Calculations on Al3CrO6 in R3, rhombohedral (at 3 GPa) with HSE yield a calculated band gap of 5.40 eV. With r²SCAN, we obtain for Cl3CsCu2 in Cmcm, orthorhombic ((001) in-plane biaxial strain of +1.5%) a calculated smallest direct gap of 2.314 eV. As measured, Cl3CsCu2 (Cmcm) has an optical gap of 4.33 eV (film, 90 K, optical absorption). With vdW-DF-cx, we obtain for Au2Mn in I4/mmm, tetragonal ((001) in-plane biaxial strain of +2.4%) a density of states within about 0.2 eV of the Fermi level of 0.329 states/eV per atom, a mean Fermi velocity of 7.870 10⁵ m/s, a spin polarisation near the Fermi level of -6.65 %, a largest spin moment on one atom of 3.869 μB, an energy relative to the unstrained cell of 10.49 meV/atom and a mean in-plane stress, positive in tension of 4.096 GPa. Experiment gives unstrained Au2Mn (I4/mmm) an ordered moment of 3.6 μB (powder, for Mn, 0 K, neutron diffraction). Calculations on Ag2ClH2P in Amm2, orthorhombic with SCAN yield a calculated band gap of 0.00 eV. Calculations on a two-dimensional crystal of Se4SnTa (ε_biax = -1% in plane) with AM05 yield a work function of 5.24 eV. Calculations on Ge2MgY2 in P4/mbm, tetragonal with GGA-PBEsol yield a density of states within about 0.2 eV of the Fermi level of 0.299 states/eV per atom. With SevenNet-l3i5 (machine-learned potential), we obtain for Mg2CdZn2O5 in R3m (R3m order with 30% unlike pairs) a bulk modulus of 115 GPa. With GGA-PBEsol, we obtain for V3PdCu3Mg in P4mm (-2.4% biaxial strain in the (001) plane) a calculated band gap of 0.00 eV. Calculations on rhombohedral molybdenum disulphide (at 6 GPa) with HSE06@PBE yield a calculated smallest direct gap of 2.342 eV. With MACE-MPA-0 (machine-learned potential), we obtain for CsO6Ru2 in Fd-3m, cubic an energy of formation of -1.22 eV/atom. With LAK, we obtain for ferberite (FeWO4) in P2/c (spins alternating (001) planes) (remark: doubtful: it includes the strain energy of another functional's geometry) an energy relative to the ferromagnetic start of 98.68 meV per Fe atom. With GGA-PBE, we obtain for Al2HfO6Sr in R32, rhombohedral an energy of formation of -3.00 eV/atom. Calculations on CsCl-type InPd with MACE-MPA-0 (machine-learned potential) yield a shear modulus (Hill average) of 23.69 GPa, a Young's modulus (Hill average) of 66.07 GPa, an elastic constant C11 of 116.9 GPa, an elastic constant C12 of 98.41 GPa, an elastic constant C44 of 43.61 GPa and a Poisson's ratio (Hill average) of 0.395. Calculations on a two-dimensional crystal of ordered In0.5Ga0.5S0.5Se0.5 with GGA-PBEsol (remark: doubtful) yield an electron affinity of 4.44 eV. With GGA-PBEsol, we obtain for ordered Mg0.75Zn0.25S0.5Se0.5 in I4/mmm, tetragonal (uniaxial strain ε = +0.75% along [100]) a calculated band gap of 0.17 eV. Calculations on β-strontium bromide in Fm-3m, cubic with GGA-PBE yield a bulk modulus of 28 GPa.